| crystal | symmetry | case | functional | remark | result | experimental value |
|---|---|---|---|---|---|---|
| CaLa2VO6 | R-3, no. 148 | - | LC-ωPBE | - | maximum site-projected spin moment 0.926 μB | - |
| VGaF6 | R-3, no. 148 | +2.25% biaxial strain in the (0001) plane, other dimensions held | r2SCAN | - | maximum site-projected spin moment 1.658 μB; strain energy 2.147 meV atom⁻¹; mean in-plane stress (negative in compression) 1.190 GPa | - |
| Cu2CoCrO4 | C2/m, no. 12 | - | MGGAC | - | maximum site-projected spin moment 2.792 μB | - |
| CaMgVI6 | P312, no. 149 | -1% biaxial strain in the (0001) plane | rVV10 | - | maximum site-projected spin moment 2.722 μB; strain energy 1.148 meV atom⁻¹; mean in-plane stress (negative in compression) -0.522 GPa | - |
| GeCu2O4 | Fddd, no. 70 | - | LDA | - | maximum site-projected spin moment 0.000 μB | GeCu2O4 (I41/amd): ordered moment 0.89 μB (for Cu, 2 K, neutron powder diffraction) |
| CuV2O6 | P-1 | - | WC | - | maximum site-projected spin moment 0.550 μB | ordered moment 0.72 μB (triclinic, for Cu, 0 K, powder neutron diffraction with NMR extrapolation) |
| MnTiF6 | Fm-3m, no. 225 | +2% uniaxial strain along [111] | PBEsol+U | - | maximum site-projected spin moment 4.255 μB; strain energy 0.417 meV atom⁻¹; uniaxial stress σ (positive in tension) 0.500 GPa | - |
| ScSbFe2O6 | R3, no. 146 | - | HSE06 | not the ground state | maximum site-projected spin moment 3.729 μB | - |
| Mn4STe3 | R3m, no. 160 | - | r2SCAN | not the ground state | maximum site-projected spin moment 4.614 μB | - |
| NiSnF6 | R-3 | -2% uniaxial strain along [0001] | vdW-DF-C09 | doubtful: it relaxed to a cell whose proportions differ from the given one's by over 8% | maximum site-projected spin moment 1.661 μB; strain energy 0.875 meV atom⁻¹; uniaxial stress σ (positive in tension) -1.144 GPa | - |
| VZn3 | Fm-3m | - | r2SCAN | doubtful: differences from other cells or methods may come from unequal k-meshes, smearings or other settings | maximum site-projected spin moment 2.299 μB | - |
| FeAs2O | Pmc21, no. 26 | -3.6% uniaxial strain along [100] | r2SCAN+rVV10 | - | maximum site-projected spin moment 3.153 μB | - |
| MoWOF8 | Cm, no. 8 | - | HISS | - | maximum site-projected spin moment 1.094 μB | - |
| FrFeF6 | R-3 | on the lattice of FrOsF6 | r2SCAN | - | maximum site-projected spin moment 2.416 μB | - |
| CaOsO4 | I41/a | - | PBEsol+SOC | - | maximum site-projected spin moment 0.965 μB; highest atom-resolved orbital moment mL in absolute value 0.151 μB | - |
| rhombohedral BiFeO3 | R3c | -1.5% uniaxial strain along [0001], other dimensions held | mBJ | - | maximum site-projected spin moment 3.999 μB | unstrained BiFeO3 (rhombohedrally distorted perovskite, R3c): ordered moment 4.11 μB (single crystal, for Fe) |
| GdTeCl | P4/nmm, no. 129 | - | HSE03 | - | maximum site-projected spin moment 6.885 μB | - |
| NdHI2 | P63/mmc, no. 194 | +2.25% shear strain between [11-20] and [0001] | rVV10 | - | maximum site-projected spin moment 2.897 μB; shear stress σs 0.177 GPa | - |
| Cs3CuF6 | P-1, no. 2 | at 6 GPa | LDA+U | - | maximum site-projected spin moment 1.095 μB | - |
| CaCoOS | Cmc21 | - | HSE06 | - | maximum site-projected spin moment 2.443 μB | CaCoOS (P63mc): ordered moment 2.72 μB (for Co, 8 K, neutron powder diffraction) |
| CaRhP | P63/mmc, no. 194 | on the lattice of CaAuP | HSE03 | - | maximum site-projected spin moment 0.010 μB | - |
| Mn2Cd2SSe3 | R3m, no. 160 | - | HSE06 | not the ground state | maximum site-projected spin moment 4.656 μB | - |
| V4IBr7 | P3m1, no. 156 | - | DD-r2SCANH | not the ground state | maximum site-projected spin moment 2.745 μB | - |
| gamma-Ni2SiO4 | - | +0.8% biaxial strain in the (110) plane | HSE06 | - | maximum site-projected spin moment 1.744 μB; strain energy 1.458 meV atom⁻¹; mean in-plane stress (negative in compression) 3.118 GPa | unstrained Ni2SiO4 (Pnma): ordered moment 2.03 μB (for Ni, 2 K, neutron powder diffraction) |